Simulation summary

With DFT-r2SCAN, we obtain for a gallium dopant on a tin site (site 2 of 4) in monoclinic Sn4Si3Ge5 in Cm (6.25% Ga) a unit-cell edge length a of 21.62 Å, a b-axis lattice constant of 4.134 Å, a length of lattice vector c of 6.868 Å, an avg. dopant–NN distance (4 neighbors) of 2.518 Å and a relative variation of the volume per atom of -1.118 %.
Calculations on a bismuth dopant on an indium site (site 3 of 3) in rhombohedral In7Te10 in R32 (1 in 14) with DFT-HSE06 yield a unit-cell edge length a of 15.30 Å, a length of lattice vector c of 19.47 Å, an avg. dopant–NN distance (4 neighbors) of 3.073 Å and a relative variation of the volume per atom of 1.711 %.
Calculations on monoclinic Sc4GeTe4 in C2/m with DFT-r2SCAN yield a unit-cell edge length a of 13.69 Å, a b-axis lattice constant of 4.077 Å, a length of lattice vector c of 10.09 Å, a calculated density of 5.212 g/cm³, a mean nearest-neighbour distance of 2.829 Å and an angle β between the conventional lattice vectors a and c of 120.3 degrees.
Calculations on a nitrogen dopant on an oxygen site (3-fold site) in monoclinic Sr2ScZrO6 in C2/m (1 in 18) with DFT-r2SCAN yield a unit-cell edge length a of 10.04 Å, a b-axis lattice constant of 5.812 Å, a length of lattice vector c of 5.819 Å, an avg. dopant–NN distance (2 neighbors) of 2.177 Å and a relative variation of the volume per atom of 0.473 %.
With DFT-HSE06, we obtain for triclinic ordered Na2CaGeI0.25Cl5.75 in P1 a unit-cell edge length a of 10.16 Å, a b-axis lattice constant of 10.21 Å and a length of lattice vector c of 10.33 Å.
Calculations on a lanthanum dopant on a cerium site in cubic CePt2 in Fd-3m (25% La) with DFT-PBEsol yield a unit-cell edge length a of 7.680 Å, an avg. dopant–NN distance (16 neighbors) of 3.231 Å and a relative variation of the volume per atom of 1.001 %.
With DFT-r2SCAN, we obtain for monoclinic ordered Sn0.25Si0.25Ge0.5 in Pm a unit-cell edge length a of 6.767 Å, a b-axis lattice constant of 4.109 Å and a length of lattice vector c of 7.146 Å.
With DFT-r2SCAN, we obtain for a niobium dopant on a tantalum site in monoclinic HfTaVSi6 in P2 (1 in 4) a unit-cell edge length a of 4.733 Å, a b-axis lattice constant of 6.553 Å, a length of lattice vector c of 4.778 Å, an avg. dopant–NN distance (10 neighbors) of 2.700 Å and a relative variation of the volume per atom of 0.107 %.
Calculations on a lead dopant on a vanadium site in cubic HfV2O7 in Pa-3 (1 in 8) with DFT-PBEsol yield a unit-cell edge length a of 8.942 Å, an avg. dopant–NN distance (4 neighbors) of 2.015 Å and a relative variation of the volume per atom of 2.143 %.
Calculations on Be substituting for Mg in rock-salt MgSe in Fm-3m (1 in 27) with DFT-r2SCAN yield a unit-cell edge length a of 5.477 Å, an avg. dopant–NN distance (6 neighbors) of 2.645 Å and a relative variation of the volume per atom of 0.211 %.
With DFT-r2SCAN, we obtain for a gallium dopant on a cadmium site (next to 1 Se and 3 Te) in orthorhombic ordered Cd0.75Zn0.25Se0.25Te0.75 in Pmm2 (1 in 12) a unit-cell edge length a of 4.462 Å, a b-axis lattice constant of 8.976 Å, a length of lattice vector c of 6.360 Å, an avg. dopant–NN distance (4 neighbors) of 2.724 Å and a relative variation of the volume per atom of -0.035 %.
Calculations on orthorhombic TiTaB3 in Cmcm with DFT-r2SCAN yield a unit-cell edge length a of 3.258 Å, a b-axis lattice constant of 19.20 Å and a length of lattice vector c of 3.077 Å.
With r²SCAN+rVV10, we obtain for a hafnium dopant on a copper site in monoclinic CuSiO3 in P21/m (1 in 6) (remark: not the ground state) a unit-cell edge length a of 2.862 Å, a b-axis lattice constant of 9.024 Å, a length of lattice vector c of 4.576 Å, an avg. dopant–NN distance (4 neighbors) of 2.002 Å and a relative variation of the volume per atom of 4.722 %.
With DFT-HSE06, we obtain for KScTi2O6 in C2/c a unit-cell edge length a of 9.304 Å, a b-axis lattice constant of 11.67 Å, a length of lattice vector c of 6.359 Å, a calculated density of 2.883 g/cm³, a mean nearest-neighbour distance of 1.914 Å and an angle β between the conventional lattice vectors a and c of 113.1 degrees.
Calculations on an arsenic dopant on a selenium site (site 4 of 6) in monoclinic MgCd3Zn2Se6 in Cm (1 in 18) with DFT-r2SCAN yield a unit-cell edge length a of 15.67 Å, a b-axis lattice constant of 4.169 Å, a length of lattice vector c of 10.05 Å, an avg. dopant–NN distance (4 neighbors) of 2.576 Å and a relative variation of the volume per atom of -0.147 %.
With DFT-r2SCAN, we obtain for a silver dopant on a magnesium site (site 1 of 2) in triclinic ordered Mg0.5Hg0.5S in P1 (1 in 8) a unit-cell edge length a of 4.118 Å, a b-axis lattice constant of 7.039 Å, a length of lattice vector c of 7.111 Å, an avg. dopant–NN distance (4 neighbors) of 2.513 Å and a relative variation of the volume per atom of 0.174 %.
Calculations on Al substituting for Ga in Ti2GaN in P63/mmc (1 in 8) with DFT-r2SCAN yield a unit-cell edge length a of 2.992 Å, a length of lattice vector c of 13.33 Å, an avg. dopant–NN distance (12 neighbors) of 2.891 Å and a relative variation of the volume per atom of 0.174 %.
Calculations on a copper dopant on a gallium site in GaP (1 in 27) with DFT-r2SCAN yield a unit-cell edge length a of 5.442 Å, an avg. dopant–NN distance (4 neighbors) of 2.284 Å and a relative variation of the volume per atom of -0.567 %.
Calculations on a bismuth dopant on a lead site in rhombohedral Mg2PbMnO6 in R3 (1 in 4) with DFT-r2SCAN yield a unit-cell edge length a of 5.188 Å, a length of lattice vector c of 13.91 Å, an avg. dopant–NN distance (6 neighbors) of 2.243 Å and a relative variation of the volume per atom of 0.603 %.
Calculations on a strontium dopant on a barium site in rhombohedral BaTiO3 in R3m (1 in 7) with DFT-r2SCAN yield a unit-cell edge length a of 5.657 Å, a length of lattice vector c of 6.964 Å, an avg. dopant–NN distance (12 neighbors) of 2.805 Å and a relative variation of the volume per atom of -1.213 %.
With DFT-r2SCAN, we obtain for triclinic ordered In0.625Ga0.375P in P1 a unit-cell edge length a of 4.049 Å, a b-axis lattice constant of 7.005 Å and a length of lattice vector c of 14.11 Å.
With DFT-PBEsol, we obtain for hexagonal TiO in P-62m a unit-cell edge length a of 4.957 Å and a length of lattice vector c of 2.838 Å. Measurements on it find a = 4.994, c = 2.877 Å (single crystal, X-ray diffraction).
With DFT-r2SCAN, we obtain for a titanium dopant on a scandium site in tetragonal SrScSb in I4/mmm (1 in 10) a unit-cell edge length a of 4.634 Å, a length of lattice vector c of 16.87 Å, an avg. dopant–NN distance (8 neighbors) of 3.137 Å and a relative variation of the volume per atom of -0.520 %.
With DFT-PBEsol, we obtain for a (001) slab of Fe2Ir5Ni2 (about 11 Å thick (on the ordered crystal's own axes)) (remark: not the ground state) a unit-cell edge length a of 3.752 Å, a b-axis lattice constant of 11.04 Å, a mean nearest-neighbour distance of 2.546 Å and a thickness between the outermost atoms of 9.215 Å.